DFT results

Compound, Space group, Case, Functional, Volume [Å³/atom], measured
CaCu5-type LaNi5, P6/mmm, -1.6% biaxial strain in the (0001) plane, DFT (PBEsol), 13.4, unstrained LaNi5 (P6/mmm): volume = 14.42 Å³/atom (diffraction)
In4Al2B2Sb3As5, Pm, -, DFT-LDA, 24.0, -